Computed values

F7NpTl3 (Cm, No. 8)
functional: r²SCAN+U
V/N: 20 Å³ per atom

MnRuTaTi (P4mm, No. 99)
functional: r²SCAN
V/N: 14 Å³ per atom

Ag2La7Pd2 (Imm2, No. 44)
functional: r²SCAN
V/N: 31 Å³ per atom

NbMnRuAl (F-43m)
functional: r²SCAN
V/N: 15 Å³ per atom

Ho2PuS6Tl3 (C2/m, No. 12)
functional: r²SCAN+rVV10
V/N: 26 Å³ per atom

AlGePr (I41md, No. 109)
functional: r²SCAN
V/N: 23 Å³ per atom
measured: volume = 22.07 Å³/atom (diffraction)

LiPmTe2 (R-3m, No. 166)
functional: r²SCAN+rVV10
V/N: 30 Å³ per atom

Be2Lu3Si4 (C2/m, No. 12)
functional: r²SCAN
V/N: 16 Å³ per atom

Sc3Pd4Zn2 (C2/m)
functional: r²SCAN
V/N: 17 Å³ per atom

Rb3AgMo2O8 (P-3m1)
functional: r²SCAN
V/N: 18 Å³ per atom

Ca4PbPo5 (I4/mmm, No. 139)
functional: r²SCAN+rVV10
V/N: 35 Å³ per atom

Ga4Ni3PdY2 (P-4m2, No. 115)
functional: r²SCAN
V/N: 16 Å³ per atom

AuCl8Cu2Rb3 (P-3m1, No. 164)
functional: r²SCAN+rVV10
V/N: 27 Å³ per atom

LaCu9Si4 (I4/mcm)
functional: r²SCAN
V/N: 13 Å³ per atom

AgNi4Sc (F-43m, No. 216)
functional: r²SCAN
V/N: 13 Å³ per atom

ClH2NpO2 (P21/m, No. 11)
functional: r²SCAN
V/N: 13 Å³ per atom

Au6In5 (Cmmm, No. 65)
functional: r²SCAN
V/N: 21 Å³ per atom

C13H14AgClN2O4S2 (P-1)
functional: r²SCAN+rVV10
V/N: 10 Å³ per atom

AgNaRb2Se2 (Ibam, No. 72)
functional: r²SCAN+rVV10
V/N: 29 Å³ per atom

BiCa4OSb (I4mm, No. 107)
functional: r²SCAN+rVV10
V/N: 26 Å³ per atom

Br4CsCuK (P21/m, No. 11)
functional: r²SCAN+rVV10
V/N: 33 Å³ per atom

MgMn6O12 (Cc)
functional: r²SCAN+U
V/N: 10 Å³ per atom

O6RhSr2Ta (Fm-3m, No. 225)
functional: r²SCAN
V/N: 13 Å³ per atom

AsCaPRu2 (I4mm, No. 107)
functional: r²SCAN
V/N: 17 Å³ per atom